Simulation summary

## Rh3CoP4S4 (R3, #146)
LC-ωPBE results
computed bandgap energy: 6.69 eV

## bismuth telluride (C2, #5)
evGW0@r2SCAN results
computed bandgap energy: 0.88 eV
experiment: Bi2Te3 (trigonal, R-3m): band gap = 0.13 eV

## Ca4SbBr5 (C2/m, #12), -1.5% uniaxial deformation along [010]
PBEsol results
computed bandgap energy: 1.07 eV

## Sr3LaAg4 (R-3m)
r²SCAN results
computed bandgap energy: 0.00 eV

## CoTeBr (P2_1/m, #11)
rMGGAC results
computed bandgap energy: 0.96 eV

## ordered GaSe0.5S0.5 (Cm, #8), -3% strain along the [100] axis, no transverse cell relaxation
HSE06+D3 results
computed bandgap energy: 1.86 eV

## CaOF (C2/m, #12), ε_biax = +2.4% in the (001) plane
HSE06 results
computed bandgap energy: 5.75 eV

## Ag2Sr2PSb (P-6m2, #187), at a pressure of 2 GPa
HSE12 results
computed bandgap energy: 0.59 eV

## Mg4La2PtLi (Amm2)
PBEsol results
computed bandgap energy: 0.00 eV

## calcium zirconate (Cmcm, #63)
WC results
computed bandgap energy: 3.49 eV

## InCaSi (P6_3/mmc, #194), at a pressure of 2 GPa
r2SCAN+SOC results
computed bandgap energy: 0.00 eV

## Ga4BP5 (R3m, #160)
HSE12 results
computed bandgap energy: 1.70 eV

## monoclinic benzene (C6H6) (P2_1/c, #14), +3% (001) biaxial strain, out-of-plane dimension fixed
DD-PBE0 results
computed bandgap energy: 7.25 eV

## MoPtSe4 (C2/m, #12)
HSE06 results
computed bandgap energy: 0.00 eV

## KBrCl6 (C2/m)
TASK results
computed bandgap energy: 2.58 eV

## Ta4Zr4TeSe3 (I4mm, #107)
HSE06+D3(BJ) results
computed bandgap energy: 0.00 eV

## GeO2 (Fm-3m)
HSE06 results
computed bandgap energy: 1.21 eV
experiment: GeO2 (rutile, P42/mnm): band gap = 4.68 eV (10 K, optical absorption)

## SbGaO2Se (P4mm, #99), ε_biax = +0.75% in the (001) plane
r2SCAN0 results
computed bandgap energy: 2.36 eV

## Mo2Ba3O9 (R-3m, #166)
HSE06 results
computed bandgap energy: 3.46 eV

## Pt2Ag6Mn (Immm, #71), AFM, alternating (110) planes
PBEsol results
computed bandgap energy: 0.00 eV

## CsBi4Te6 (C2/m), +1% biaxial strain in the (100) plane
HSE06 results
computed bandgap energy: 0.84 eV
experiment: unstrained CsBi4Te6 (C2/m): band gap = 0.1 eV (approximate value)

## LiCuPdLa (R3m, #160), +1.2% [11-20]/[1-100] shear strain
HSE06 results
computed bandgap energy: 0.00 eV

## Sn4PbSe5 (I4/m, #87), lattice fixed to that of PbSn4S5
PBEsol results
computed bandgap energy: 0.00 eV

## NiPtPdTe6 (P312, #149)
PBEsol results
computed bandgap energy: 0.00 eV